Experiment gives HgTe (F-43m) a volume of 33.70 Å³/atom (diffraction). PBEsol+D3(BJ) predicts that coloradoite (mercury telluride) has a cell volume per atom of 34 Å³/atom. PBE gives Mo<sub>4</sub>SeTe<sub>7</sub> in No. 156 a calculated minimum direct band gap of 0.642 eV. MACE-MPA-0 (machine-learned potential) predicts that Zr<sub>2</sub>V<sub>3</sub>W<sub>4</sub>Mo in No. 35 (+3% strain along the [010] axis, no transverse cell relaxation) has an energy difference ΔE with respect to the unstrained lattice of 15.54 meV/atom and a uniaxial stress (tension positive) of 9.755 GPa. PBE gives NbFe<sub>3</sub> in No. 225 a net magnetic moment μ of 1.3 μ_B/atom.